Formula	Symmetry	System	Functional	Result	experiment
indium sulfide (InS)	Pnnm	Si<sub>In</sub>, 1 in every 16 substituted	HSE06	computed widest gap near the Fermi level 1.541 eV; computed gap between filled and empty levels 0.000 eV	undoped InS (Pnnm): band gap = 1.9 eV (single crystal, 300 K, optical measurements)
uranium bismuth oxide (UBi<sub>2</sub>O<sub>6</sub>)	P-3m1	-	HSE06	volume 14 Å³/atom	-
NaGaCl4	P212121	Cd substituting for Na, 1 in 4	PBEsol	lattice constant a 6.065 Å; lattice constant b 9.950 Å; lattice constant c 10.91 Å; mean distance from the doped site to its 6 nearest neighbours 3.000 Å; change in volume per atom 4.797 %	-
sodium titanium oxide (Na<sub>4</sub>TiO<sub>4</sub>)	P-1	v<sub>Na</sub><sup>0</sup> (site 1 of 4), 36 atoms/cell	r2SCAN	mean outward shift of the defect site's first shell of neighbours 0.133 Å; largest shift of a host atom 0.180 Å	-